DFT results

formula	space group	system	experiment	theory	remark	result
ordered Ba2Si0.5Ge0.5	#166	V_{Ba}[0] center (next to 3 Ge and 1 Si), periodic cell with 24 atoms	-	r²SCAN50	doubtful	total spin moment ms of the cell 2 Bohr magnetons; maximum atom-resolved spin moment 0.369 Bohr magnetons
Ge6Si5C3	#8	V_{Ge}[0] center (site 6 of 6), periodic cell with 28 atoms	-	r²SCAN	-	average displacement of first-nearest-neighbor atoms away from the defect site -0.310 Å; maximum atomic displacement in the host lattice 0.474 Å
ZnGeN2	R3m	(11-20) surface, 4.8 Å film	-	GGA-PBEsol	-	specific surface energy 1.50 J/m^2
HfKBr2Cl	#63	-	-	LDA	-	calculated electronic band gap 0.00 eV
BiCe2Li6As3	#8	-	-	r²SCAN	doubtful: it includes the strain energy of another functional's geometry	mixing enthalpy with respect to P-3m1 Li3CeAs2 and P-3m1 Li3CeBi2 23.71 meV/atom
SnBa2Te3	#164	(11-20) facet, 7.1 Å thick film	-	GGA-PBEsol	-	electron affinity χ 3.00 eV
ZnNa2PH	#11	-	-	GGA-PBEsol	doubtful	direction-averaged hole mass mh (harmonic mean) 0.440 m0
molybdite (molybdic anhydride)	-	-	band gap 3.2 eV (orthorhombic alpha-MoO3)	HSE	-	calculated widest gap in the density of states around EF 3.276 eV; calculated energy separation between the highest filled and lowest empty states 3.276 eV
PdCa3Ba	#221	Ca_{Ba}[0] center, periodic cell with 35 atoms	-	r²SCAN	-	density of states within about 0.4 eV of the Fermi energy 0.813 states/eV per atom
Ru6TaHf5	#71	Ta_{Hf}[0] center (site 1 of 3), periodic cell with 24 atoms	-	HSE	-	density of states within about 0.4 eV of the Fermi energy 0.415 states/eV per atom
Ga4AlNP4	#8	-	-	GFN1-xTB (tight binding)	-	bulk modulus B0 71 GPa
Co9WNb2	#123	Ta_{Nb} center, 1 of 8 replaced	-	SG4	-	density of states within about 0.4 eV of the Fermi energy 0.973 states/eV per atom
Ag8In2Sn	P-1	neutral Sn-on-In antisite, 33-atom cell	-	HSE	-	density of states within about 0.4 eV of the Fermi energy 0.245 states/eV per atom
NiRh2	#59	(001) facet, 15.5 Å thick film	-	HSE	-	calculated electronic band gap 0.00 eV
ScNaGe2O6 pyroxene	-	(001) facet, 8.0 Å thick film	-	HSE	-	calculated Eg (direct) 3.474 eV
SnCuSb	#216	(110) facet, 6.9 Å thick film	-	r²SCAN	-	average nearest-neighbor distance 2.687 Å; film thickness measured between the outermost atomic centers 4.917 Å; smallest interatomic separation 2.584 Å